| formula | symmetry | case | theory | remark | VBM depth below vacuum [eV] | experiment |
|---|---|---|---|---|---|---|
| (010) Al3InAs4 surface | #8 | thickness t = 8.2 Å | HSE06@PBE | - | 5.65 | - |
| (001) lithium fluoride surface | #225 | thickness t = 13.7 Å | PBE+D3(BJ) | - | 7.78 | LiF (Fm-3m): ionisation energy = 12 eV (photoemission threshold, Eg + Ea) |
| (111) copper(I) oxide surface | #224 | thickness t = 9.8 Å | PBEsol+U | - | 5.31 | ionisation energy = 5.78 eV ((111) face, 90 K, 6 eV laser photoemission) |
| Zn3CdS4 | - | (11-20) slab, around 8 Å in thickness, indices relative to the ordered structure's axes, outermost S exchanged for Te | revPBE | - | 5.89 | - |
| Bi2Br3Cl3 | - | isolated sheet | WC | doubtful | 7.56 | - |
| (11-20) AlGaP2 surface | #160 | thickness t = 7.8 Å | GGA-PBEsol | - | 5.60 | - |
| (010) Ge2N2O surface | #36 | thickness t = 8.8 Å | WC | - | 6.52 | - |
| rhombohedral germanium monoselenide | - | isolated sheet, 2L | rev-vdW-DF2 | doubtful | 4.65 | GeSe (orthorhombic (GeS-type, Pnma)): ionisation energy = 5.47 eV (photoemission) |
| (110) ZB indium(III) arsenide surface | - | thickness t = 17.2 Å | LAK | - | 5.17 | ionisation energy = 5.42 eV ((110) face) |
| (100) GaInP2 surface | #31 | thickness t = 4.0 Å | GGA-PBE | - | 5.68 | - |
| (010) AlGaInAs3 surface | #44 | thickness t = 4.1 Å | GGA-PBE | - | 5.08 | - |
| CrCoS2Br2 | #25 | isolated sheet, layer number N = 1 | r²SCAN | - | 6.35 | - |
| Mo4Se5STe2 | - | isolated sheet | GGA-PBEsol | doubtful | 5.15 | - |
| (010) SnMg2S3 surface | #71 | thickness t = 5.5 Å | GGA-PBE | - | 5.09 | - |
| Ga3In3Se4Te2 | - | isolated sheet | PBE0@PBE | - | 6.37 | - |
| (111) antifluorite magnesium germanide surface | #225 | thickness t = 7.3 Å | rSCAN | - | 3.51 | - |
| alpha-quartz SiO2 | P3221 | (0001) surface, 10.9 Å film | GGA-PBEsol | - | 8.38 | SiO2 (amorphous): ionisation energy = 9.4 eV |
| 4H-tin(IV) sulfide | - | isolated sheet, 4L | PBE+D3(BJ) | doubtful | 6.61 | SnS2 (P-3m1): ionisation energy = 6.54 eV |
| (110) zinc blende ZnS surface | #216 | thickness t = 7.6 Å | HSE06@PBE | - | 6.89 | ionisation energy = 7.5 eV ((110) face, photoemission) |
| (100) AlGa2AsSb2 surface | #44 | thickness t = 8.6 Å | revTPSS | - | 4.70 | - |
| Ga5P2As3 | R3m | (11-20) surface, 6.0 Å film | r²SCAN | - | 5.40 | - |
| (11-20) CdMgAsCl surface | #156 | thickness t = 8.8 Å | r2SCAN+D3(BJ) | doubtful: the cells may differ in a second way, such as a distortion that only some of them made, so their differences needn't come from the stated change | 5.58 | - |
| (11-20) Al2InScN4 surface | #166 | thickness t = 6.2 Å | LAK | - | 4.69 | - |
| (11-20) magnesium germanium nitride surface | #156 | thickness t = 4.9 Å | PBE+D3(BJ) | - | 5.04 | - |